Computed values

DFT-PBEsol run on bcc Fe (Im-3m) finished: elastic tensor component C12 = 175.0 GPa, elastic tensor component C44 = 128.0 GPa, maximum local spin moment = 2.071 μB, VRH Poisson's ratio = 0.300, isotropic aggregate V_P = 6.530 km/s, S-wave velocity of the polycrystalline material = 3.491 km/s [measured: C12 = 141 GPa (α, single crystal), C44 = 116 GPa (α (ferrite), single crystal), ordered moment = 2.2 μB (for Fe, neutron scattering), Poisson's ratio = 0.29 (α, 298 K), longitudinal speed of sound = 5950 m/s, or 5.95 km/s (polycrystal, electrolytic), transverse speed of sound = 3.22 km/s (soft iron)]
LAK run on Ti6Al2O (P-3m1), at 6 GPa finished: reflectance (589 nm) = 53.36 %, index of refraction at 589 nm = 3.164, optical extinction coefficient at a wavelength of 589 nm = 3.130, index of refraction at 193 nm = 1.418, optical extinction coefficient at a wavelength of 193 nm = 1.782
rVV10 run on C5H5F3GaN (P21/c) finished: mean radius of the first coordination shell around the fluorine site = 1.808 angstrom
DFT (r2SCAN) run on NiRu7 (P-6m2) finished: a-axis lattice constant = 5.374 angstrom, cell length c = 4.234 angstrom, D_calc = 12.02 g/cm³, mean nearest-neighbor separation = 2.610 angstrom, minimum distance from Ru to its nearest neighbors = 2.594 angstrom, maximum first-shell bond length around ruthenium = 2.777 angstrom
DFT (r2SCAN) run on ZrSnSe2Te2 (P-3m1) finished: density of electronic states g(E) within roughly 0.2 eV on either side of the Fermi level = 0.243 states/eV per atom
WC run on PbTa5C3Ge3 (P3m1) finished: density of electronic states g(E) within roughly 0.4 eV on either side of the Fermi level = 0.593 states/eV per atom
DFT (r2SCAN) run on VPd6Au2 (C2/m), +4.5% shear strain between [001] and [010] finished: net spin moment = 0.21 μB/atom
DFT (LDA) run on 1T-VTe2 (P-3m1) finished: net spin moment = 0.00 μB/atom
PET-MAD-S 1.6 (machine-learned potential) run on Sc2AsSe (Pmmn) finished: lowest optical phonon frequency at Γ (imaginary shown as negative) = 84.49 cm-1
DFT (r2SCAN) run on MnNi (P4/mmm), on the lattice of MnPd finished: density of electronic states g(E) within roughly 0.4 eV on either side of the Fermi level = 0.579 states/eV per atom, maximum local spin moment = 4.107 μB
MACE-MPA-0 (machine-learned potential) run on LaSmBiO2 (P4/mmm) (remark: without LO-TO splitting) finished: highest-frequency Γ mode without LO–TO splitting = 455 cm-1
rMS-RPBEl run on 1T-TaS2 (P-3m1), -1.5% uniaxial strain along [11-20] finished: density of electronic states g(E) within roughly 0.2 eV on either side of the Fermi level = 0.483 states/eV per atom, average Fermi velocity = 5.451 10⁵ m/s
PET-MAD-S 1.6 (machine-learned potential) run on YScTe (P4/nmm) finished: cell volume per atom = 25.2 Å^3/atom
DFT-PBEsol run on MgYRh2Sn2 (P-3m1), on the lattice of MgYRh2Ge2 finished: elastic tensor component C33 = 186.8 GPa, elastic tensor component C44 = 89.23 GPa, VRH Poisson's ratio = 0.332, isotropic aggregate V_P = 5.406 km/s, S-wave velocity of the polycrystalline material = 2.713 km/s, Debye temperature from elastic wave velocities = 352.0 K
mBEEF run on Re3Cr2 (P4/mmm) finished: cell volume per atom = 13.0 Å^3/atom
DFT (LDA) run on Mo2NiPt (Pmm2) finished: density of electronic states g(E) within roughly 0.2 eV on either side of the Fermi level = 0.816 states/eV per atom, average Fermi velocity = 3.335 10⁵ m/s